DFT results

Compound; Symmetry; System; Theory; Remark; Result; expt.
Ti5In3; Cmmm; -; PET-OMAD-S (machine-learned potential); without LO-TO splitting; highest Γ-point phonon frequency 257 1/cm; -
W₃MoO₁₂; Pmmm; -1.6% isotropic strain within the (010) plane; vdW-DF; -; cell volume per atom 14 A^3/atom; -
C₇H₄NiO₂S₇; C2/c; at 2 GPa; HSE06+D3(BJ); -; lowest zone-centre optic mode frequency (negative when imaginary) 42.41 1/cm; -
C10H6Cl2N2O4; P-1; +2% biaxial strain in the (001) plane; HSE06+D3(BJ); doubtful: the cell isn't fully relaxed; cell volume per atom 12 A^3/atom; unstrained C10H6Cl2N2O4 (P-1): volume = 12.06 Å³/atom (200 K, diffraction)
Ir4MgZnTi2; I4/mmm; -; PET-MAD-S 1.6 (machine-learned potential); -; "C44 103.3 GPa; Poisson's ratio from the Hill-averaged bulk and shear moduli 0.312; longitudinal sound speed in the polycrystalline material 4.850 km s⁻¹; polycrystalline transverse sound velocity 2.534 km s⁻¹; Debye temperature from elastic constants 347.4 K"; -
Rh₂CoGe; I4/mmm; -; PBEsol+DMFT; -; "largest lasting magnetic moment of any d shell in the paramagnetic regime 1.436 μB; largest instantaneous d-shell magnetic moment 1.825 μB; QP mass enhancement 2.948"; -
KRb₃I₄; Cmmm; -; LDA; -; heat of formation -1.8 eV atom⁻¹; -
Ag₆ZnGa; P6̄m2; at 9 GPa; r2SCAN; -; relative volume change -7.000 %; -
Sr₂In₆Sn; P3̄m1; -; r2SCAN; -; "C44 17.28 GPa; Poisson's ratio from the Hill-averaged bulk and shear moduli 0.311; longitudinal sound speed in the polycrystalline material 3.205 km s⁻¹; polycrystalline transverse sound velocity 1.677 km s⁻¹; Debye temperature from elastic constants 182.4 K"; -
Ga₂Al₃P₅; Cm; -; HSE06; -; cell volume per atom 20 A^3/atom; -
C₇H₆ClNO₂; P1̄; at 3 GPa; HSE06+D3; -; computed band gap E_g 4.5 eV; -
c-BN; -; -; r2SCAN; -; hole eff. mass (directional harmonic avg.) 0.502 mₑ; -
Fe2AlB2; Cmmm; -; PBEsol; -; "density of states within about 0.2 eV of the Fermi energy 0.507 states/eV per atom; spin polarisation of the electronic states near the Fermi level -11.37 %; highest spin magnetic moment among all atomic sites 1.209 μB"; ordered moment = 1 μB (orthorhombic AlFe2B2 type, powder, for Fe, magnetometry)
Mo₂VReS₈; Imm2; (010) biaxial strain, ε_∥ = +2.4%, ε_⊥ = 0; r2SCAN+D3(BJ); -; computed band gap E_g 0.3 eV; -
Sc₂TeSe; Cm; -; PBEsol; -; "density of states within about 0.4 eV of the Fermi energy 0.649 states/eV per atom; energy relative to the R3m ordering with 40% unlike pairs 92.04 meV atom⁻¹"; -
CrRuIr₂; P4/mmm; -; r2SCAN+SOC; doubtful; "density of states within about 0.2 eV of the Fermi energy 0.811 states/eV per atom; highest spin magnetic moment among all atomic sites 2.547 μB; maximum on-site orbital magnetic moment (absolute value) 0.058 μB"; -
Mo₂Ni; I4/mcm; +0.8% isotropic strain within the (001) plane; r2SCAN; -; cell volume per atom 14 A^3/atom; -
CaTe2O5; C2/c; -; r2SCAN; -; conduction-band effective mass 0.91 mₑ; -
La₂Ir₄GaPb₃; P4̄m2; -; HSE06; -; density of states within about 0.2 eV of the Fermi energy 0.492 states/eV per atom; -
CuBeSe₂; I4̄2d; ε_[110] = +1%, uniaxial; PET-OMat-S (machine-learned potential); -; "total energy per atom referenced to zero strain 0.322 meV atom⁻¹; applied uniaxial stress (σ > 0 for tension) 0.571 GPa"; -
MoFe₄Au; F4̄3m; -; PBEsol+DMFT; -; "largest lasting magnetic moment of any d shell in the paramagnetic regime 1.160 μB; largest instantaneous d-shell magnetic moment 2.073 μB; QP mass enhancement 2.729"; -
NbPt₄SSe₉; P3m1; -; optB88-vdW; -; density of states within about 0.4 eV of the Fermi energy 0.264 states/eV per atom; -
ReFeCoGe; F-43m; -; PBEsol; -; heat of formation 0.2 eV atom⁻¹; -
MnAgIn₂Te₄; I4̄2m; (001) biaxial strain, ε_∥ = +3%, ε_⊥ = 0; HSEsol; -; computed band gap E_g 0.0 eV; -
AgZnIn₂; R3̄m; -; PBEsol; without LO-TO splitting; highest Γ-point phonon frequency 176 1/cm; -
ZrAg₅; P4/mmm; -; PBEsol; -; cell volume per atom 17 A^3/atom; -
HfNbPtS₆; P3m1; -; rev-vdW-DF2; -; heat of formation -1.1 eV atom⁻¹; -
ZrTi₃Ge₂; Fmm2; +2.4% axial strain along [100] at fixed cross-section; SevenNet-0 (machine-learned potential); -; "total energy per atom referenced to zero strain 5.330 meV atom⁻¹; applied uniaxial stress (σ > 0 for tension) 3.863 GPa"; -
Bi₂S₃; P2₁/m; cell parameters taken from Bi₂Se₃; HSE06; -; computed band gap E_g 1.7 eV; unstrained Bi2S3 (orthorhombic, Pnma): band gap = 1.3 eV
C₂₂F₁₄; C2/m; -; PET-MAD-S 1.6+D3(BJ) (machine-learned potential); -; cell volume per atom 12 A^3/atom; volume = 12.50 Å³/atom (diffraction)
Sc4S2TeSeCl4; Cm; -; rev-vdW-DF2; -; cell volume per atom 25 A^3/atom; -
CsRbOsO₄; I4̄; -; MACE-MPA-0 (machine-learned potential); -; "VRH shear modulus G 3.16 GPa; Young's modulus (Voigt–Reuss–Hill average) 8.96 GPa; C11 34.47 GPa; C12 14.24 GPa; C13 11.36 GPa; C33 22.53 GPa"; -